DFT results

1. tetragonal Sc5FeSb9 (P4/n): PBE E_f -0.49 eV atom⁻¹
2. MgTb4Ni (F-43m): PBE E_f -0.20 eV atom⁻¹
3. monoclinic Ge2Bi2Te5 (Cm): LDA (remark: doubtful: it includes the strain energy of another functional's geometry) E_f -0.06 eV atom⁻¹; vs experiment: Ge2Bi2Te5 (P-3m1): formation enthalpy = -210 kJ/mol, or -0.2418 eV/atom (powder, 298 K, EMF of concentration cells)
4. monoclinic In3AlN4 (Cm): LDA E_f -0.54 eV atom⁻¹
5. Ta4NBr (P4mm): LDA (remark: doubtful: it includes the strain energy of another functional's geometry) E_f -0.46 eV atom⁻¹
6. orthorhombic HgCdSeTe (Pmm2): PBEsol+D3(BJ) E_f -0.21 eV atom⁻¹
7. monoclinic AlB5N4P2 (Cm): PET-OMAD-S (machine-learned potential) E_f -0.58 eV atom⁻¹
8. monoclinic Ga2PAs (Cm): PET-OMat-S (machine-learned potential) E_f -0.37 eV atom⁻¹
9. monoclinic lutetium orthotantalate (P21): SCAN (remark: doubtful: it includes the strain energy of another functional's geometry) E_f -3.56 eV atom⁻¹
10. trigonal NbSeTe (P-3m1): PBE (remark: doubtful: it includes the strain energy of another functional's geometry) E_f -0.63 eV atom⁻¹
11. trigonal TaZrC (P3m1): revTPSS E_f -0.64 eV atom⁻¹
12. SbBN2 (P-6m2): rVV10 E_f 1.55 eV atom⁻¹
13. tetragonal Pt2ZnAg (P4/mmm): MACE-MPA-0 (machine-learned potential) E_f -0.24 eV atom⁻¹
14. B2 IrGa: LDA (remark: doubtful: it includes the strain energy of another functional's geometry) E_f -0.39 eV atom⁻¹; vs experiment: formation enthalpy = -86.6 kJ/mol (298 K, direct synthesis calorimetry)
15. tetragonal W2CrO9 (P4/mmm): LAK (remark: doubtful: it includes the strain energy of another functional's geometry) E_f -1.91 eV atom⁻¹
16. monoclinic AlB2N3 (C2/m): rVV10 E_f -1.00 eV atom⁻¹